{"compound": "BiO2", "space_group": "C2/c", "system": "+2% biaxial strain in the (001) plane", "method": "GW (G0W0 from r²SCAN)", "computed energy band gap [eV]": 2.2, "experiment": "unstrained BiO2 (C2/c): band gap = 2.0 eV (powder)"}